Simulation summary

With r²SCAN+rVV10, we obtain for half-Heusler CoTiSb (space group F-43m, cubic) (pressure: 4 GPa) a mean electron effective mass of 1.94 m_e. Calculations on Al3SbP2 (space group Cc, monoclinic) with revTPSS (remark: doubtful) yield a mean electron effective mass of 0.32 m_e. With PBE, we obtain for Ag6S2HCl (space group C2) a mean electron effective mass of 0.31 m_e. Calculations on ordered In0.25Ga0.75P (space group P3m1, trigonal) with PBEsol yield a mean electron effective mass of 0.16 m_e. With GLLB-SC, we obtain for defect chalcopyrite Ga2ZnS4 (space group I-4, tetragonal) (+1% uniaxial deformation along [100], cell otherwise fixed) a mean electron effective mass of 0.25 m_e. Calculations on SnSi3O8 (space group P2/m) with r2SCAN yield a mean electron effective mass of 0.45 m_e. With PBEsol, we obtain for GaAs (space group F-43m, cubic) (same cell size and shape as GaP) a mean electron effective mass of 0.06 m_e. Measurements on unstrained GaAs (F-43m) find an electron mass of 0.07 m_e (300 K). Calculations on ordered Ca0.5Sr0.5SnO3 (space group P4/mmm, tetragonal) with PBE yield a mean electron effective mass of 0.22 m_e. Calculations on ordered GeS0.25Se0.75 (space group Pm, monoclinic) (pressure: 1 GPa) with rev-vdW-DF2 yield a mean electron effective mass of 0.22 m_e. Calculations on TiBaSe2H2 (space group Pmm2, orthorhombic) with GLLB-SC yield a mean electron effective mass of 0.73 m_e. Calculations on Sn3ZnO4 (space group P4mm, tetragonal) (pressure: 1 GPa) with LDA (remark: doubtful) yield a mean electron effective mass of 0.40 m_e. With r2SCAN, we obtain for a sheet of SnS (+1.5% biaxial strain in its plane) (remark: doubtful: it relaxed to a cell whose proportions differ from the given one's by over 8%) a mean electron effective mass of 0.29 m_e. With mBJ, we obtain for Zn2BeS2Se (space group P3m1, trigonal) (remark: doubtful) a mean electron effective mass of 0.28 m_e. Calculations on 2H-ZnS (-0.75% equibiaxial strain in (10-10)) with PBEsol yield a mean electron effective mass of 0.17 m_e. Experimentally, unstrained ZnS (P63mc) has an electron mass of 0.28 m_e (experimental value quoted from Madelung's 1992 compilation). With PBEsol, we obtain for arsenopyrite (FeAsS) (+2% biaxial strain in (100), no Poisson relaxation) (remark: doubtful) a mean electron effective mass of 2.96 m_e. Calculations on ScGe2TaO6 (space group Fm-3m, cubic) (pressure: 3 GPa) with PBE yield a mean electron effective mass of 0.29 m_e. Calculations on ordered Sn0.25Si0.75C (space group P-43m, cubic) with r2SCAN yield a mean electron effective mass of 0.49 m_e. With LDA, we obtain for Ge3SiO8 (space group Immm) (-1.2% uniaxial strain along [100]) a mean electron effective mass of 0.32 m_e. With r2SCAN, we obtain for KRbInNaCl6 (space group F-43m) a mean electron effective mass of 0.46 m_e. Calculations on CdZnS2 (space group P3m1) (+0.75% uniaxial strain along [1-100]) with PBE yield a mean electron effective mass of 0.14 m_e. Calculations on Hf2ScKO6 (space group Amm2, orthorhombic) with r2SCAN (remark: doubtful) yield a mean electron effective mass of 2.22 m_e. With PBEsol, we obtain for ordered CdSe0.2Te0.8 (space group Imm2, orthorhombic) a mean electron effective mass of 0.05 m_e. Calculations on CsInCl4 (space group P42/nmc) with PBE yield a mean electron effective mass of 0.61 m_e. Calculations on ordered Ge0.5Si0.5O2 (space group P63, hexagonal) (under uniaxial strain of -1.5% in the [0001] direction) with PBEsol yield a mean electron effective mass of 0.56 m_e. With PBE, we obtain for SnGeSi4O12 (space group C2) (-2% biaxial strain in the (001) plane) a mean electron effective mass of 0.65 m_e. With PBE, we obtain for Hf2BiKO6 (space group Pmm2, orthorhombic) (+3% uniaxial deformation along [010], cell otherwise fixed) (remark: doubtful) a mean electron effective mass of 1.28 m_e. Calculations on ordered Zn0.5Cd0.5Al2O4 (space group F-43m, cubic) with r2SCAN yield a mean electron effective mass of 0.35 m_e. Calculations on Sn2BiKO6 (space group Amm2, orthorhombic) (under uniaxial strain of -2% in the [010] direction) with PBE yield a mean electron effective mass of 0.31 m_e. Calculations on YNbO4 (space group Cmmm) (at 5 GPa) with PBEsol yield a mean electron effective mass of 0.81 m_e. With r²SCAN+rVV10, we obtain for SnBaO2 (space group P4mm, tetragonal) a mean electron effective mass of 0.98 m_e. With PBEsol, we obtain for GaIn2ScO6 (space group R3, rhombohedral) (-0.75% equibiaxial strain in (0001)) a mean electron effective mass of 0.28 m_e. With vdW-DF, we obtain for SnWO5 (space group I4mm) a mean electron effective mass of 0.85 m_e.